DFT results

[DFT-PBEsol] BaSnO3 [Imma], +1.6% uniaxial deformation along [001]: mean atomic volume = 14.2 Å^3/atom; vs lab value: unstrained BaSnO3 (Pm-3m): volume 13.87 Å³/atom (diffraction)
[PET-OMAD-S (machine-learned potential)] Ir2Pt2GeSi3 [Pm], +1% uniaxial deformation along [100]: mean atomic volume = 14.9 Å^3/atom
[DFT-PBE] Ba [Fm-3m]: mean atomic volume = 63.8 Å^3/atom; vs lab value: Ba (Im-3m): volume 62.50 Å³/atom (5 K, diffraction)
[DFT-r2SCAN] WMo6C7 [P-6m2], +0.8% (11-20) biaxial strain: mean atomic volume = 10.5 Å^3/atom
[MACE-MPA-0 (machine-learned potential)] LaB12Ge [P4/mmm]: mean atomic volume = 10.3 Å^3/atom
[PET-OMAD-S (machine-learned potential)] PbCdS2O6 [Pm]: mean atomic volume = 13.4 Å^3/atom
[PET-OMat-S+D3(BJ) (machine-learned potential)] CaB6 [Pm-3m]: mean atomic volume = 9.9 Å^3/atom; vs lab value: volume 10.17 Å³/atom (diffraction)
[PET-OMat-S (machine-learned potential)] CeLaCo2Si2 [P4mm], +0.5% (001) biaxial strain: mean atomic volume = 19.5 Å^3/atom